DFT results

AlAs3Ga2(1 0 0) in I-4m2, No. 119, 6.1 Å thin film | DFT-LDA | electron affinity 4.98 eV
AlN5Sc4(1 1 0) in I4/m, No. 87, 19.6 Å thin film | DFT (PBEsol) | electron affinity 3.13 eV
YAlInN3 in P3m1, (11-20) surface, 6.5 Å film | DFT (PBEsol) | electron affinity 3.86 eV
Cl6GaTi in R3, No. 146, two-dimensional crystal, 2-layer | DFT (PBEsol) | electron affinity 5.23 eV
Cd2MgSeTe2(11-20) in P3m1, No. 156, 9.1 Å thin film | DFT (PBEsol) | electron affinity 4.13 eV
CdClS2Sb(0 0 1) in Pnma, No. 62, 6.4 Å thin film | HSE06 hybrid DFT | electron affinity 4.22 eV
wurtzite InN in P63mc, (11-20) surface, 7.1 Å film | PBE+D4 | electron affinity 4.79 eV; vs lab value: InN (P63mc): electron affinity = 5.8 eV (approximate)
rocksalt CaTe(1 1 0), 6.7 Å thin film | DFT (PBEsol) | electron affinity 3.02 eV; vs lab value: CaTe (Fm-3m): electron affinity = 3.53 eV (temperature dependence of conductivity and thermionic emission)